Simulation summary

Crystal  Symmetry  System  Theory  Remark  Result  expt.
tetragonal Fe1 Nb2 Ni1 Sn2  I-42d  -  MACE-MPA-0 (machine-learned potential)  -  bulk modulus 178 GPa  -
B2 TaRu  -  -  r²SCAN  -  volume 15.8 Å³/atom  volume 16.19 Å³/atom (diffraction)
stannite Cu2HgSnTe4  -  Mn_Cu center, site fraction 1/8  HSE06  doubtful: it includes the strain energy of another functional's geometry  substitution energy -0.23 eV  -
orthorhombic S2 Te1 Zn3  Cmc21  -  r²SCAN  -  volume 22.2 Å³/atom  -
rhombohedral Mo4 Nb1 Ta2 Ti1  R-3m  V_Nb^{×} center, 32-atom host supercell  PBEsol  -  density of states within about 0.4 eV of the Fermi level 0.948 states/eV per atom  -
Ga2Al3Sb5  I-4m2  neutral Ga vacancy, 30-atom cell, from the pure elements  r²SCAN+D3(BJ)-ATM  doubtful: it includes the strain energy of another functional's geometry  defect formation energy 2.99 eV  -
Zr2Ni2Au  P4/mbm  -  WC  -  density of states within about 0.4 eV of the Fermi level 0.719 states/eV per atom  -
tetragonal C1 Cu1 Lu1  P42/mmc  -  PBEsol  -  volume 14.5 Å³/atom  -
rhombohedral Ag1 Cu4 Pt2  R3m  -  BEEF-vdW  -  density of states within about 0.2 eV of the Fermi level 0.354 states/eV per atom  -
tetragonal Ni4 Sn6 Y1  I-42m  (001) face, thickness t = 4.6 Å  r²SCAN+rVV10  -  density of states within about 0.2 eV of the Fermi level 0.868 states/eV per atom  -
cubic Cr1 Mn1 Nb2  Fm-3m  (110) face, thickness t = 4.3 Å  PBEsol  -  net moment 0.67 μB/atom  -
monoclinic Cr1 Fe2 Pd8  C2/m  (100) face, thickness t = 13.2 Å  PBEsol  not the ground state  surface energy 2.12 J/m2  -
Pt2Au19Cu14  P1  close pair  SOGGA  doubtful: it includes the strain energy of another functional's geometry  interaction energy of the pair (negative for attraction) 0.020 eV  -
tetragonal In3 Pt1 Sc4  P4/mmm  -  BEEF-vdW  -  density of states within about 0.2 eV of the Fermi level 0.816 states/eV per atom  -
palmierite-type Ba3Nb2O8  -  Cs_Ba center (4-fold site), site fraction 1/6  PBEsol  -  net spin moment of the cell 1 μB; largest spin moment on one atom 0.095 μB  -
monoclinic Hf4 S1 Se3 Te4  Cm  -  PET-MAD-S 1.6 (machine-learned potential)  doubtful: it includes the strain energy of another functional's geometry  energy of formation -1.30 eV/atom  -